[MACE-MPA-0 (machine-learned potential)] ordered NbAs0.5P0.5 (#9), (001)-plane biaxial strain: -0.8%: mean atomic volume = 16.3 Å³ per atom
[DFT (PBEsol)] ordered Hf0.5Zr0.5O2 (#115), under 6 GPa pressure: mean atomic volume = 10.6 Å³ per atom
[PET-OMat-S (machine-learned potential)] AuCuSe4V2 (#187): mean atomic volume = 19.4 Å³ per atom
[DFT (PBE)] BIn4P5 (#8), (001)-plane biaxial strain: -1%: mean atomic volume = 22.6 Å³ per atom
[DFT (PBEsol)] ordered In0.5Ga0.5P (#31): mean atomic volume = 23.1 Å³ per atom
[SevenNet-0 (machine-learned potential)] Ta3Hf2C5 (C2/m): mean atomic volume = 11.7 Å³ per atom
[PET-OMat-S (machine-learned potential)] ordered Zr0.5Ti0.5Si0.5Ge0.5 (#25), +3% strain applied along the [100] axis: mean atomic volume = 17.4 Å³ per atom
[r2SCAN+D3(BJ)] AgGa (#221): mean atomic volume = 16.9 Å³ per atom [expt.: volume 15.94 Å³/atom (diffraction)]